magnesium heptaboride (Imma), Sn(B) (site 5 of 5), site fraction 1/56 | SevenNet-0+D3(BJ) (machine-learned potential) | substitutional energy: 3.47 eV
Ba6Pd2Zn (P-31m), (11-20) surface, 15.7 Å film | HISS | computed energy band gap: 0.00 eV
CdZn4S3Se2 (I-4m2) | Stillinger-Weber (force field) | B_0: 75 GPa
Sc6PtBi2 (P31m), neutral Bi(i), 27-atom host supercell | MS2 | electronic density of states near the Fermi level (within about 0.4 eV): 0.919 states/eV per atom
Cu2CdGeSe2Te2 (C2), Pb substituting for Ge, 1 in 4 | r2SCAN+rVV10 | substitutional energy: 0.27 eV
B3AlNAs2P (Amm2) | GGA-PBEsol | B_0: 146 GPa
NiCN2 (Cmcm), neutral C-on-Ni antisite, 32-atom cell | BEEF-vdW | total magnetization of the cell: 0.001 Bohr magnetons | highest spin moment of any atom: 1.284 Bohr magnetons
Mg2Co3Ga (P6_3/mmc), (10-10)-oriented surface, 12.6-Å-thick slab | HSE (remark: doubtful) | electron work function: 3.60 eV
Ba2ZnSi3 (Fmmm), neutral Si vacancy (site 2 of 2), 24-atom cell | r²SCAN | mean outward displacement of first-shell atoms from the defect site: 0.091 Å | largest host-atom relaxation distance: 0.157 Å
ZrPtSe4 (C2/m), two-dimensional crystal, N = 2 layers | r2SCAN+D3(BJ) | ionization energy: 5.57 eV
LaAg2Al2 (P4/nmm), (100) surface, 13.2 Å film | PET-MAD-S 1.6 (machine-learned potential) | γ_surf: 1.22 J m⁻²
Hf2Si (P-62m) | HSE | electronic density of states near the Fermi level (within about 0.4 eV): 0.351 states/eV per atom | G_Hill: 95.13 GPa | Hill-averaged Young's modulus: 234.4 GPa | elastic stiffness coefficient c11: 278.5 GPa | elastic stiffness coefficient c12: 79.62 GPa | elastic stiffness coefficient c13: 97.80 GPa
Ni2AuIn (P6mm), (10-10)-oriented surface, 14.6-Å-thick slab | HSE (remark: doubtful: it includes the strain energy of another functional's geometry) | γ_surf: 1.10 J m⁻²
Pd3CuGa2 (P4/mmm), (1 1 0)-oriented surface, 6.6-Å-thick slab | HSE (remark: doubtful) | electronic density of states near the Fermi level (within about 0.2 eV): 0.161 states/eV per atom
Cs4AuH3 (Pmmm), Hg substituting for Au, 1 in 4 | GGA-PBEsol | computed largest gap near E_F: 1.075 eV | computed E_LUMO − E_HOMO: 0.000 eV
MoPd5Cu2 (Fmmm) | GGA-PBEsol (remark: doubtful: it relaxed to a cell whose proportions differ from the given one's by over 8%) | electronic density of states near the Fermi level (within about 0.4 eV): 0.769 states/eV per atom
Mg2SeTe (I-42d), (1 1 0)-oriented surface, 13.1-Å-thick slab | HISS | computed direct band gap: 3.780 eV
Sc3Pd2Al3Si (P-62m), (10-10)-oriented surface, 18.4-Å-thick slab | GGA-PBEsol | electronic density of states near the Fermi level (within about 0.2 eV): 0.492 states/eV per atom
LaAuGe (P-6m2), (11-20)-oriented surface, 8.8-Å-thick slab | HSE | computed energy band gap: 0.00 eV
bismuth orthoniobate (C2/c) | LDA | m_h* (harmonic average over directions): 0.697 m₀
diantimony tritelluride (C2/m) | BEEF-vdW | cell volume per atom: 35.0 Å^3/atom; vs experimental value: Sb2Te3 (R-3m): volume = 31.97 Å³/atom (302 K, diffraction)
La3Fe2N3P2 (I4/mmm), (100) surface, 5.6 Å film | HISS | highest spin moment of any atom: 2.760 Bohr magnetons
titanium(IV) oxide-II (Pbcn), Hf(Ti), site fraction 1/16 | GFN1-xTB (tight binding) | computed largest gap near E_F: 2.012 eV | computed E_LUMO − E_HOMO: 2.012 eV; vs experimental value: TiO2 (Pbcn): band gap = 3.18 eV (powder, nanostructure, valence-loss EELS and UV-VIS diffuse reflectance)
La2Pd3Pt9Sb2 (I4/mmm) | GGA-PBEsol | electronic density of states near the Fermi level (within about 0.4 eV): 0.369 states/eV per atom | formation energy referenced to the P4/mmm phases of LaPd6Sb and LaPt6Sb: -22.42 meV per atom
Mg2RhAl3 (R-3m), Ru(Rh), site fraction 1/4 | HSE | substitutional energy: 0.70 eV
Sc3Co2Si4 (C2/m), (010) surface, 7.8 Å film | vdW-DF3-opt2 | electronic density of states near the Fermi level (within about 0.2 eV): 0.906 states/eV per atom
Co3Sn2Se2 (R-3m) | HSE (remark: doubtful: the run may have ended in a false, metastable or unconverged electronic or spin state) | highest spin moment of any atom: 0.492 Bohr magnetons
Si2GeSn (Ama2), P(Ge), site fraction 1/8 | r2SCAN+D3(BJ) | computed E_LUMO − E_HOMO: 0.000 eV
K3ZnF6 (I4/m), neutral Li(i), 30-atom host supercell, chemical potentials taken from the elemental phases | LDA (remark: doubtful: it includes the strain energy of another functional's geometry) | formation energy: -5.36 eV
Ni3Sn2In (Cmcm) | TM | electronic density of states near the Fermi level (within about 0.4 eV): 0.513 states/eV per atom
Rb2VCl3F (Immm), (1 0 0)-oriented surface, 10.5-Å-thick slab | r2SCAN+D3(BJ)-ATM (remark: not the ground state) | γ_surf: 0.42 J m⁻²
BaScAgS2Se (Cmcm) | GGA-PBEsol | cell volume per atom: 23.0 Å^3/atom